First-principles data

We ran r2SCAN meta-GGA on Ga2NAs in P3m1 and found that its density of states N(E) averaged over approximately E_F ± 0.2 eV is 0.118 states/eV per atom.
When Al4TeSeP2 in Fmm2 (pressurized to 3 GPa) is calculated with DFT (PBEsol), the density of states N(E) averaged over approximately E_F ± 0.2 eV is 0.328 states/eV per atom.
We ran r2SCAN meta-GGA on half-Heusler MnNiSb in F-43m and found that its density of states N(E) averaged over approximately E_F ± 0.2 eV is 0.284 states/eV per atom, its average v_F is 7.779 10⁵ m/s, its spin polarisation of the electronic states near the Fermi level is 56.29 % and its largest atomic spin magnetic moment is 3.946 μ_B. Experiment gives MnNiSb (F-43m) an ordered moment of 3.85 μB (for Mn, XMCD sum rules).
When TaNb2CN2 in Imm2 is calculated with DFT (PBEsol), the density of states N(E) averaged over approximately E_F ± 0.2 eV is 0.365 states/eV per atom.
When Co2AgCu2 in C2/m (-2% uniaxial strain along [001]) is calculated with DFT (PBEsol), the density of states N(E) averaged over approximately E_F ± 0.2 eV is 0.972 states/eV per atom, the spin polarisation of the electronic states near the Fermi level is -67.60 %, the largest atomic spin magnetic moment is 1.617 μ_B, the E_strain is 1.126 meV per atom and the uniaxial stress (tension positive) is -1.210 GPa.
When NaFeNb2O6 in P4/mmm (at 5 GPa) is calculated with DFT (PBE), the density of states N(E) averaged over approximately E_F ± 0.2 eV is 0.580 states/eV per atom, the spin polarisation of the electronic states near the Fermi level is -73.73 % and the largest atomic spin magnetic moment is 3.244 μ_B.
When ε-Cu3Sn in Pmmn (under biaxial strain of +1.2% in the (001) plane) is calculated with r2SCAN+rVV10, the density of states N(E) averaged over approximately E_F ± 0.2 eV is 0.248 states/eV per atom, the E_strain is 1.839 meV per atom and the mean biaxial stress (tension positive) is 1.678 GPa.
We ran r2SCAN+D4 on MgAg in R-3m and found that its density of states N(E) averaged over approximately E_F ± 0.2 eV is 0.302 states/eV per atom.